{"formula": "In2Ga2AlP4As", "sg": "Cm", "xc": "r2SCAN", "atomic volume [A^3/atom]": 23}
{"formula": "Ru-Cu-Al compound RuCuAl2", "sg": "Cmme", "xc": "MACE-MPA-0 (machine-learned potential)", "atomic volume [A^3/atom]": 14}
{"formula": "ordered In0.25Ga0.75Te", "sg": "I422", "xc": "LDA", "atomic volume [A^3/atom]": 27}
{"formula": "ordered NiGe0.5Si0.5", "sg": "P21/m", "xc": "PBEsol", "atomic volume [A^3/atom]": 12}
{"formula": "zinc aluminum indium selenide (ZnAlInSe4)", "sg": "I-4", "xc": "PET-OMat-S+D3(BJ) (machine-learned potential)", "atomic volume [A^3/atom]": 25}
{"formula": "La-Y compound LaY", "sg": "R3m", "xc": "PBE", "atomic volume [A^3/atom]": 35}
{"formula": "YCoO3", "sg": "R-3c", "xc": "LDA", "atomic volume [A^3/atom]": 10}
{"formula": "sodium silver copper chloride (NaAg2Cu3Cl6)", "sg": "P31m", "xc": "GFN1-xTB (tight binding)", "atomic volume [A^3/atom]": 23}
{"formula": "Ti-Ru-Os compound Ti2RuOs", "sg": "Fm-3m", "xc": "MACE-MPA-0 (machine-learned potential)", "atomic volume [A^3/atom]": 15}
{"formula": "HfPt2Se5Te", "sg": "Cm", "xc": "PBEsol", "atomic volume [A^3/atom]": 23}
{"formula": "Zr2SnGeO8", "sg": "Immm", "xc": "LDA", "atomic volume [A^3/atom]": 12}
{"formula": "PbSiGe2", "sg": "P-4m2", "xc": "PBEsol", "atomic volume [A^3/atom]": 26}
{"formula": "barium zirconium titanium oxide (Ba2ZrTiO6)", "sg": "Fm-3m", "xc": "PBE", "atomic volume [A^3/atom]": 14}
{"formula": "aluminum indium gallium arsenide (AlInGaAs3)", "sg": "Cc", "xc": "PBE", "atomic volume [A^3/atom]": 26}
{"formula": "Ga4Al2As5P", "sg": "P1", "xc": "GFN1-xTB (tight binding)", "atomic volume [A^3/atom]": 23}
{"formula": "titanium cobalt silicide (TiCoSi)", "sg": "Pnma", "xc": "PET-OMat-S (machine-learned potential)", "atomic volume [A^3/atom]": 13}
{"formula": "fcc Cu", "experimental value": "volume = 11.83 Å³/atom (diffraction)", "xc": "MEAM (force field)", "atomic volume [A^3/atom]": 12}
{"formula": "Si5GeC6", "sg": "P31m", "xc": "GFN1-xTB (tight binding)", "atomic volume [A^3/atom]": 12}
{"formula": "ordered HgSe0.8Te0.2", "sg": "I-4m2", "xc": "SevenNet-0 (machine-learned potential)", "atomic volume [A^3/atom]": 32}
{"formula": "strontium zirconium lead oxide (Sr2ZrPbO6)", "sg": "Fm-3m", "xc": "MACE-MPA-0+D3(BJ) (machine-learned potential)", "atomic volume [A^3/atom]": 15}
{"formula": "tungsten molybdenum silicide (WMo2Si6)", "sg": "Immm", "xc": "PBEsol", "atomic volume [A^3/atom]": 13}
{"formula": "SnGe2Si3N8", "sg": "Pm", "xc": "r2SCAN", "atomic volume [A^3/atom]": 12}
{"formula": "Ti-Ru-Al compound TiRu2Al", "sg": "P4/mmm", "xc": "r2SCAN", "atomic volume [A^3/atom]": 14}
{"formula": "tungsten hafnium rhenium selenide (WHf2ReSe8)", "sg": "Pmm2", "xc": "PBE+D3(BJ)", "atomic volume [A^3/atom]": 21}
{"formula": "GeCSi10", "sg": "Cm", "xc": "PBE", "atomic volume [A^3/atom]": 19}
{"formula": "K4NiPdAs4", "sg": "C2/m", "xc": "PBEsol", "atomic volume [A^3/atom]": 27}
{"formula": "ordered In0.5Al0.5Bi", "sg": "R-3m", "xc": "PET-OMat-S (machine-learned potential)", "atomic volume [A^3/atom]": 29}
{"formula": "HfTiO4", "sg": "C2/m", "xc": "MACE-MPA-0+D3(BJ) (machine-learned potential)", "atomic volume [A^3/atom]": 13}
{"formula": "Fe-W-Ni compound Fe7WNi2", "sg": "Amm2", "xc": "PBEsol", "atomic volume [A^3/atom]": 11}
{"formula": "Ti3SnSi4S16", "sg": "I-4m2", "xc": "PET-MAD-S 1.6+D3(BJ) (machine-learned potential)", "atomic volume [A^3/atom]": 23}
{"formula": "ferroelectric LiNbO3", "sg": "R3c", "experimental value": "volume = 10.62 Å³/atom (293 K, diffraction)", "xc": "SevenNet-0 (machine-learned potential)", "atomic volume [A^3/atom]": 11}
{"formula": "HfTiNb2Ge8", "sg": "C222", "xc": "WC", "atomic volume [A^3/atom]": 16}